DFT results

crystal, space group, system, theory, result, experimental value
Fr4ClBr3, Pm-3m, -, HSE06 hybrid DFT, theoretical smallest valence-to-conduction band gap at the same k-point 5.038 eV; Voigt–Reuss–Hill shear modulus 5.16 GPa; VRH Young's modulus 13.39 GPa; C11 24.92 GPa; C12 4.03 GPa; C44 3.09 GPa, -
AlGa4InSb6, P3m1, "-4.5% [11-20] uniaxial strain, lateral dimensions fixed", HSE06 hybrid DFT, "theoretical smallest valence-to-conduction band gap at the same k-point 0.457 eV; strain energy 20.43 meV atom⁻¹; σ (uniaxial, tension positive) -5.028 GPa", -
Cd2ZnSe3, P3m1, -, RS-DDH, theoretical smallest valence-to-conduction band gap at the same k-point 1.646 eV, "Cd2ZnSe3 (alloy, P63mc): band gap 1.99 eV (295 K, photoluminescence)"
Mg3BaTe4, P63/mmc, -, HSE06 hybrid DFT, theoretical smallest valence-to-conduction band gap at the same k-point 2.035 eV, -
SnCdCu2S2Te2, Fmm2, -, HSE12s, theoretical smallest valence-to-conduction band gap at the same k-point 0.625 eV, -
Al3InSi2O10, Pnn2, on the lattice of Al3GaSi2O10, r2SCAN0, theoretical smallest valence-to-conduction band gap at the same k-point 7.300 eV, -
BaZnTe2O7, Ama2, at 7.5 GPa, BEEF-vdW, theoretical smallest valence-to-conduction band gap at the same k-point 1.848 eV, -
Ba4SbTe2Cl, I4/mmm, -, GGA-PBEsol, theoretical smallest valence-to-conduction band gap at the same k-point 0.469 eV, -